Calculations on orthorhombic Nb4Zn in Fmmm with MACE-MPA-0 (machine-learned potential) yield an E_form of -0.03 eV per atom.

Calculations on monoclinic ZrGeO4 in P2_1/c with MACE-MPA-0 (machine-learned potential) yield an E_form of -2.56 eV per atom.

With HSE06, we obtain for rhombohedral In5AgSeS7 in R3m an E_form of -0.63 eV per atom.

Calculations on MoPt2-type VPt2 in Immm with LDA (remark: doubtful: it includes the strain energy of another functional's geometry) yield an E_form of -0.58 eV per atom. Experimentally, it has a formation enthalpy of -0.3856 eV/atom (direct synthesis calorimetry at 1473 K).

With PBEsol, we obtain for L10 MnPt an E_form of -0.40 eV per atom.

Calculations on Pd4AuCuSn4 in Pm with MS-B86bl (remark: doubtful: it includes the strain energy of another functional's geometry) yield an E_form of -0.41 eV per atom.

With LDA, we obtain for La2Pt3Cd3 in Amm2 an E_form of -0.61 eV per atom.

With r²SCAN, we obtain for Ce2PdGe in P21/m (remark: doubtful: it includes the strain energy of another functional's geometry) an E_form of -0.78 eV per atom.

With PBEsol, we obtain for cubic KHgH3 in Pm-3m an E_form of -0.01 eV per atom.

With r²SCAN, we obtain for TlInCuCl2Br2 in Cmmm (remark: doubtful: it includes the strain energy of another functional's geometry) an E_form of -0.85 eV per atom.

With SevenNet-0 (machine-learned potential), we obtain for Ag3In2 in Fddd an E_form of -0.01 eV per atom.

With r²SCAN, we obtain for hexagonal TiCu2Al in P6_3/mmc an E_form of -0.28 eV per atom.

With rev-vdW-DF2, we obtain for tetragonal Nb2Rh2AlSb in I-42d (remark: doubtful: it includes the strain energy of another functional's geometry) an E_form of -0.46 eV per atom.

Calculations on orthorhombic TaNi3AlGa in Pmma with MACE-MPA-0 (machine-learned potential) yield an E_form of -0.43 eV per atom.

With PBEsol, we obtain for rhombohedral MgY2SiSe6 in R-3 an E_form of -1.17 eV per atom.

With MACE-MPA-0 (machine-learned potential), we obtain for orthorhombic Ba2Al2O5 in Immm an E_form of -2.78 eV per atom.

Calculations on rhombohedral Zr6W in R-3 with r²SCAN yield an E_form of 0.10 eV per atom.

With OFR2, we obtain for orthorhombic CoNi in Pnma (remark: doubtful: it includes the strain energy of another functional's geometry) an E_form of -0.01 eV per atom.

Calculations on TlGaF6 in R-3 with PBEsol yield an E_form of -2.21 eV per atom.

Calculations on monoclinic Cs3SnSb3 in Cm with r²SCAN yield an E_form of -0.51 eV per atom.

With PBEsol, we obtain for Ag3AsSe3 in R3c an E_form of -0.05 eV per atom. As measured, it has a formation enthalpy of -101.8 kJ/mol (powder, 298 K, EMF with solid electrolyte).

With PBEsol, we obtain for Cs2LiYI6 in Fm-3m an E_form of -1.64 eV per atom.

Calculations on orthorhombic SrMnRhAs2 in F222 with PBEsol yield an E_form of -0.69 eV per atom.

With SevenNet-0 (machine-learned potential), we obtain for orthorhombic ordered Sn3Al0.5Ga0.5N in Amm2 (remark: doubtful: it relaxed to a cell whose proportions differ from the given one's by over 8%) an E_form of 0.31 eV per atom.